| Crystal | Space group | System | Theory | Result | experiment |
|---|---|---|---|---|---|
| Sr3Ta6Si4O26 | P-62m | temperature: 300 | Boltzmann equation in the hybrid HSE06 | HSE06-BTE ⟨κ_l⟩ at 300 K 1.39 W m-1 K-1; smallest principal value of the HSE06 BTE lattice thermal conductivity tensor at 300 K 1.05 W m-1 K-1; lattice thermal conductivity anisotropy ratio κ_max/κ_min at 300 K (BTE, HSE06) 1.96; mean frequency-normalised phonon linewidth at 300 K from HSE06 Boltzmann transport 7.44 %; proportion of lattice thermal conductivity due to interband phonon tunnelling at 300 K (Boltzmann transport, HSE06) 56.36 % | - |
| La3SnN | Pm-3m | - | Eliashberg theory (on r²SCAN's linear response, with PBEsol's spin-orbit correction) | linear specific heat coefficient γ_el (r2SCAN, incl. any SOC correction) 11.89 mJ/(mol K²); anisotropic Eliashberg T_c (r2SCAN, with any spin-orbit correction) 1.9 K; electron-phonon coupling constant 0.599; r2SCAN-based isotropic Migdal–Eliashberg critical temperature corrected for spin-orbit interaction where applicable 1.9 K; spread of the SC gap Δ(k) over the FS (r2SCAN, incl. any SOC correction) 37 %; intrinsic London penetration depth from r²SCAN, with any correction for spin-orbit coupling 61 nm | - |
| Sr2PdHg | P21/m | - | r²SCAN+rVV10 | V/N 29.8 A^3/atom | - |
| Sc2InS4 | Fd-3m | (310) surface | r2SCAN | work function Φ 4.11 eV | - |
| CuGa2AsSe2 | I-4m2 | - | r²SCAN+rVV10 | formation energy -0.51 eV/atom | - |
| SrFeSbO5 | C2/c | - | HSE06 | theoretical bandgap energy 3.98 eV | - |
| HgInAsSe | R3m | - | HSE06 | HSE06 hole complexity factor 1.0; smallest principal hole effective mass (HSE06) 0.23 m₀; HSE06 hole effective mass along the heaviest direction 0.87 m₀; HSE06 minimum direct VB1–VB2 splitting near the VBM 0.07 eV; assured hole Fermi surface complexity factor (HSE06) 1.0; assured HSE06 hole DOS effective mass 0.31 m₀ | - |
| YCuIn2 | Cmcm | - | r²SCAN+rVV10 | formation energy -0.45 eV/atom | - |
| (221)-oriented Fe3Ag surface | Pm-3m | - | r2SCAN | work function Φ 4.25 eV | - |
| Mg3CdO4 | Pmn2_1 | - | BSE on r²SCAN | oxygen K-edge XANES linear dichroic signal 0.71 Mb; BSE core-exciton binding energy of the first O K-edge peak -0.6 eV | - |
| PtTe2 | P-3m1 | - | r2SCAN | root-mean-square band velocity at E_F 6.59 10⁵ m/s; ħω_p,a 4.44 eV; intraband plasma frequency for b-axis polarisation 4.44 eV; plasma energy along the c direction 4.13 eV | - |
| ScRe2 | Fd-3m | - | r2SCAN | V/N 17.2 A^3/atom | ScRe2 (P63/mmc): volume 17.23 Å³/atom (diffraction) |